With r2SCAN meta-GGA, we obtain for In4YSc3N8 (P3m1) a unit-cell parameter a of 3.604 Å, a unit-cell parameter c of 21.91 Å, a mass density of 5.355 g/cm^3, an average distance from each atom to its closest neighbor of 2.140 Å, a shortest Y–neighbor distance in the first coordination shell of 2.193 Å and a largest Y–ligand distance in the first coordination shell of 2.321 Å. Calculations on ScBN$_{2}$ (No. 156) with DFT (PBEsol) yield a unit-cell parameter a of 3.044 Å, a unit-cell parameter c of 4.981 Å, a mass density of 3.481 g/cm^3 and an average distance from each atom to its closest neighbor of 1.688 Å. With DFT-LDA, we obtain for Nb$_{2}$HfPb$_{3}$O$_{9}$ (No. 65) (-1% biaxial strain in the (100) plane) a unit-cell parameter a of 5.796 Å, a unit-cell edge length b of 16.88 Å, a unit-cell parameter c of 3.992 Å, a mass density of 9.606 g/cm^3, an average distance from each atom to its closest neighbor of 2.159 Å and a shortest O–neighbor distance in the first coordination shell of 1.985 Å. Calculations on D03 AlCu$_{3}$ with DFT (PBE) yield a unit-cell parameter a of 5.859 Å, a mass density of 7.187 g/cm^3 and an average distance from each atom to its closest neighbor of 2.537 Å. Experimentally, it has a = 5.84 Å (DO_3). Calculations on Sn$_{2}$Sc$_{2}$O$_{7}$ (No. 227) with DFT (PBEsol) yield a unit-cell parameter a of 10.08 Å, a mass density of 5.693 g/cm^3, an average distance from each atom to its closest neighbor of 2.075 Å, a shortest O–neighbor distance in the first coordination shell of 2.034 Å and a largest O–ligand distance in the first coordination shell of 2.183 Å. With PBE+D3(BJ), we obtain for HfSn3S7Se (Pm) (+1% uniaxial strain along [100]) a unit-cell parameter a of 6.447 Å, a unit-cell edge length b of 3.647 Å, a unit-cell parameter c of 11.70 Å, a mass density of 5.060 g/cm^3, an average distance from each atom to its closest neighbor of 2.569 Å and a shortest S–neighbor distance in the first coordination shell of 2.499 Å. Calculations on VNbO4 (I41md) with DFT (PBE) yield a unit-cell parameter a of 6.689 Å, a unit-cell parameter c of 5.977 Å, a mass density of 5.162 g/cm^3 and an average distance from each atom to its closest neighbor of 1.966 Å. With DFT (PBEsol), we obtain for AlAgO$_{2}$ (No. 166) a unit-cell parameter a of 2.859 Å, a unit-cell parameter c of 17.59 Å, a mass density of 6.676 g/cm^3 and an average distance from each atom to its closest neighbor of 2.079 Å. When it is measured, a = 2.887, c = 18.316 Å (3-layer polytype, powder XRD). Calculations on AlCoTi$_{4}$N$_{2}$ (No. 187) with r2SCAN meta-GGA yield a unit-cell parameter a of 2.951 Å, a unit-cell parameter c of 13.06 Å, a mass density of 5.148 g/cm^3, an average distance from each atom to its closest neighbor of 2.230 Å, a shortest Ti–neighbor distance in the first coordination shell of 2.074 Å and a largest Ti–ligand distance in the first coordination shell of 2.096 Å. With DFT (PBE), we obtain for Tm2Co6Ge3 (P-62m) a unit-cell parameter a of 6.870 Å and a unit-cell parameter c of 3.999 Å. With rev-vdW-DF2, we obtain for MnPS$_{3}$ (No. 12) (-1.5% uniaxial strain along [010]) a unit-cell parameter a of 6.024 Å, a unit-cell edge length b of 10.24 Å, a unit-cell parameter c of 6.718 Å, a mass density of 3.059 g/cm^3, an average distance from each atom to its closest neighbor of 2.145 Å and a shortest P–neighbor distance in the first coordination shell of 2.039 Å. In the lab, MnPS3 (monoclinic layered, C2/m) shows a = 6.078, b = 10.533, c = 6.789 Å (single crystal, single-crystal XRD, on the paper's own axes). Calculations on Zn$_{5}$Pt$_{5}$Li$_{2}$ (No. 35) (-1.5% biaxial strain in the (001) plane) with DFT (PBEsol) yield a unit-cell parameter a of 5.259 Å, a unit-cell edge length b of 8.371 Å, a unit-cell parameter c of 8.784 Å, a mass density of 11.30 g/cm^3, an average distance from each atom to its closest neighbor of 2.533 Å and a shortest Pt–neighbor distance in the first coordination shell of 2.477 Å. Calculations on AuAg9In2 (Cmmm) with DFT (PBE) yield a unit-cell parameter a of 5.941 Å, a unit-cell edge length b of 17.84 Å, a unit-cell parameter c of 4.211 Å, a mass density of 10.40 g/cm^3, an average distance from each atom to its closest neighbor of 2.940 Å and a shortest Au–neighbor distance in the first coordination shell of 2.942 Å. With DFT (PBEsol), we obtain for Cu a unit-cell parameter a of 3.577 Å, a mass density of 9.224 g/cm^3 and an average distance from each atom to its closest neighbor of 2.529 Å. Measurements on it find a = 3.615 Å (fcc) and a density of 8.93 g/cm³ (wire). Calculations on Fe$_{2}$CaSb$_{3}$O$_{8}$ (No. 40) with PBE+U yield a unit-cell parameter a of 6.301 Å, a unit-cell edge length b of 12.05 Å and a unit-cell parameter c of 12.04 Å. Calculations on CoSb$_{3}$ (No. 204) (+0.5% uniaxial strain along [111]) with r2SCAN meta-GGA yield a unit-cell parameter a of 9.059 Å, a mass density of 7.580 g/cm^3, an average distance from each atom to its closest neighbor of 2.525 Å, a shortest Sb–neighbor distance in the first coordination shell of 2.524 Å, a largest Sb–ligand distance in the first coordination shell of 2.531 Å and a mean transverse normal strain of -0.119 %. In experiments on unstrained CoSb3 (Im-3), a = 9.039 Å. In experiments on unstrained CoSb3 (skutterudite, Im-3), the density is 7.64 g/cm³ (298 K, X-ray density). Calculations on Ni$_{8}$PtFe$_{3}$ (No. 47) (-1.5% biaxial strain in the (001) plane) with DFT (PBEsol) yield a unit-cell parameter a of 3.489 Å, a unit-cell edge length b of 3.492 Å, a unit-cell parameter c of 10.74 Å, a mass density of 10.56 g/cm^3, an average distance from each atom to its closest neighbor of 2.463 Å and a shortest Pt–neighbor distance in the first coordination shell of 2.468 Å. Calculations on Na5InGe2 (P21/m) (+0.8% uniaxial strain along [100]) with DFT (PBEsol) yield a unit-cell parameter a of 5.804 Å, a unit-cell edge length b of 9.287 Å, a unit-cell parameter c of 8.270 Å, a mass density of 2.813 g/cm^3, an average distance from each atom to its closest neighbor of 2.865 Å and a shortest In–neighbor distance in the first coordination shell of 2.524 Å. With PBE+D3(BJ), we obtain for GaTlSeTe (No. 187) (+3% biaxial strain in the (0001) plane) a unit-cell parameter a of 4.249 Å, a unit-cell parameter c of 16.00 Å, a mass density of 6.380 g/cm^3, an average distance from each atom to its closest neighbor of 2.675 Å, a shortest Tl–neighbor distance in the first coordination shell of 2.755 Å and a largest Tl–ligand distance in the first coordination shell of 2.872 Å. With DFT (PBEsol), we obtain for YbH2 (Pnma) (+2% uniaxial strain along [100]) (remark: doubtful) a unit-cell parameter a of 5.739 Å and a unit-cell edge length b of 3.464 Å. Measurements on YbH2 (Pnma) find a = 5.871, b = 3.561, c = 6.763 Å (diffraction, on the paper's own axes). Calculations on Pt3NiCu8 (Pmmm) with DFT (PBEsol) yield a unit-cell parameter a of 3.665 Å, a unit-cell edge length b of 3.679 Å, a unit-cell parameter c of 10.98 Å, a mass density of 12.92 g/cm^3, an average distance from each atom to its closest neighbor of 2.584 Å and a shortest Cu–neighbor distance in the first coordination shell of 2.570 Å. With DFT (PBE), we obtain for Sn$_{3}$NiHoSb (No. 65) a unit-cell parameter a of 4.515 Å, a unit-cell edge length b of 28.86 Å and a unit-cell parameter c of 4.365 Å. Calculations on ordered Ge$_{0.5}$Si$_{2.5}$N$_{4}$ (No. 6) (+2% uniaxial strain along [100]) with DFT (PBE) yield a unit-cell parameter a of 7.871 Å, a unit-cell edge length b of 2.949 Å, a unit-cell parameter c of 7.732 Å, a mass density of 3.492 g/cm^3, an average distance from each atom to its closest neighbor of 1.754 Å and a shortest N–neighbor distance in the first coordination shell of 1.725 Å. With DFT (PBE), we obtain for CdSb (Pbca) (+1.5% biaxial strain in the (001) plane) a unit-cell parameter a of 6.700 Å, a unit-cell edge length b of 8.540 Å, a unit-cell parameter c of 8.614 Å, a mass density of 6.311 g/cm^3, an average distance from each atom to its closest neighbor of 2.866 Å and a shortest Sb–neighbor distance in the first coordination shell of 2.861 Å. When CdSb (Pbca) is measured, a = 6.471 Å (286 K, on the paper's own axes). When unstrained CdSb (orthorhombic, Pbca) is measured, the density is 6.92 g/cm³.